{"compound": "Cs2Ba2O3", "space_group": "No. 166", "method": "HSE06", "calculated band gap [eV]": 2.43}
{"compound": "CaSnO3", "space_group": "No. 62", "method": "HSE06", "calculated band gap [eV]": 4.18, "measured": "optical gap = 4.44 eV (at an unstated temperature)"}